Simulation summary

Crystal  Symmetry  System  observed  Method  Remark  Result
K2PdSb2  Cmcm, No. 63  -  -  r²SCAN+rVV10  -  total (electronic + ionic) dielectric constant 14.3
BaCuTe2  P4/nmm, No. 129  -  -  r²SCAN+rVV10  -  calculated density 6.24 g/cm^3; E_coh per atom 3.92 eV/atom; N(E_F) 0.184 per eV per atom
Nb12Ge3Sb  Fm-3, No. 202  -  -  r2SCAN meta-GGA  -  r2SCAN logarithmically averaged phonon energy ħω_log 17.0 meV; London magnetic penetration depth of the defect-free crystal from r2SCAN 103 nm; clean-limit coherence length (r2SCAN) 4 nm; relative width of the superconducting gap distribution on the Fermi surface (r2SCAN functional) 32 %; twice the first moment of the Eliashberg function α²F(ω) in r2SCAN 548 meV²
TlCa2SbTe4  Cmmm, No. 65  -  -  rev-vdW-DF2  -  formation enthalpy -0.94 eV/atom
K2PtC6Sb2  P-3m1, No. 164  -  -  r2SCAN meta-GGA  -  formation enthalpy -0.25 eV/atom
K2AuAs  Cmcm, No. 63  -  -  HSE06 hybrid DFT  -  total (electronic + ionic) dielectric constant 12.6
β-hafnium nitride iodide  -  -  -  r²SCAN+D4  -  magnetization M 0.00 Bohr magnetons per atom
Ni4UO5  I4/m, No. 87  -  -  r²SCAN+U  the magnetic order is undecided  magnetization M 0.16 Bohr magnetons per atom
cubic lanthanum gallate  -  -  LaGaO3 (Pnma): volume 11.78 Å³/atom (diffraction)  HSE06 hybrid DFT  -  volume per atom 11.6 Å³/atom
AsO2  Pnma  -  -  r2SCAN meta-GGA  -  r2SCAN electronic dielectric constant 3.24
MgB2O4 (magnesium metaborate)  Pbcn, No. 60  -  -  HSE06 hybrid DFT  without LO-TO splitting  highest phonon wavenumber at q = 0 (without LO–TO splitting) 1607 cm-1
NaZrS2  P63/mmc, No. 194  -  -  GGA-PBE  -  volume per atom 20.0 Å³/atom
TiAs (titanium arsenide)  P63/mmc, No. 194  -  -  GGA-PBEsol  -  intrinsic (phonon-limited) resistivity along the easy transport direction at room temperature 30.50 μΩ-cm; electrical resistivity anisotropy ratio (max/min) 1.18; electron-phonon resistivity at 77 K in the Ziman approximation 3.48 μΩ-cm; temperature coefficient of the phonon-limited resistivity at room temperature 0.39 % per K; electron mean free time in the Drude model at room temperature 23.4 fs; PBEsol plasma energy 2.55 eV
LaPt  Cmcm  -  -  r²SCAN+rVV10  -  magnetization M 0.00 Bohr magnetons per atom
ordered Sr0.5Ca0.5I0.5Br1.5  P21, No. 4  -  -  r²SCAN+rVV10  -  magnetization M 0.00 Bohr magnetons per atom
Y2Ag  I4/mmm, No. 139  -  -  r2SCAN meta-GGA  -  maximum on-site magnetic moment 0.22 μB; magnetization 0.00 T; magnitude of the spin polarization at the Fermi level 0.0 %; magnetic energy difference ΔE = E_other − E_FM (lowest-energy other order) -5 meV per magnetic atom
Na3As (sodium arsenide)  P63/mmc, No. 194  -  -  r²SCAN with independent particles and r²SCAN's gap  -  ε_∞ (IPA) 7.59; variation of the optical absorption onset with polarisation 0.22 eV
Nb5N7  Immm, No. 71  wavelength: 633, thickness: 200  -  GGA-PBEsol  -  minimum plasma energy over polarizations 1.58 eV; R(633 nm) 33 %; plasmonic figure of merit −ε′/ε″ at 633 nm 0.00; lightness index L* 69; a* (+ red, − green) -3; CIE 1976 colour parameter b* -5
Sr2ThS3  C2/m  wavelength: 633, thickness: 200  -  GGA-PBEsol  -  CIE 1976 colour parameter b* -6; CIE 1976 a,b chroma 8; flat-surface absorptance averaged over the solar spectrum 55 %; visible light transmittance of a film 200 nm thick 5 %; hyperbolic bandwidth 0.00 eV; reflectivity difference ΔR between polarisations at λ = 633 nm 4 points
alpha-silicon nitride  P31c, No. 159  -  -  r2SCAN meta-GGA  -  TD-DFT reflectivity R at λ = 58.4 nm 29.0 %; TD-DFT reflectivity R at λ = 30.4 nm 0.90 %; attenuation length at a wavelength of 58.4 nm from time-dependent DFT 6.7 nm; attenuation length at a wavelength of 30.4 nm from time-dependent DFT 30.9 nm
LaAgSn2O6  Pmn21, No. 31  -  -  r2SCAN meta-GGA  -  theoretical band gap 1.44 eV
CaTi2N3  Immm  -  -  r2SCAN meta-GGA  -  electrical resistivity due to phonon scattering at room temperature in the direction of highest conductivity, calculated with r²SCAN 32.70 μΩ-cm
MgTe (magnesium telluride)  F-43m, No. 216  -  MgTe (phase not stated): density 3.86 g/cm³, cohesive energy 571 kJ/mol, or 2.96 eV per atom (heats of formation)  r²SCAN+rVV10  -  calculated density 3.78 g/cm^3; signed distance to the hull of all other phases (positive above) -492 meV/atom; E_coh per atom 3.19 eV/atom
PdSeO3  P21/m  -  -  r²SCAN+rVV10  -  magnetization M 0.00 Bohr magnetons per atom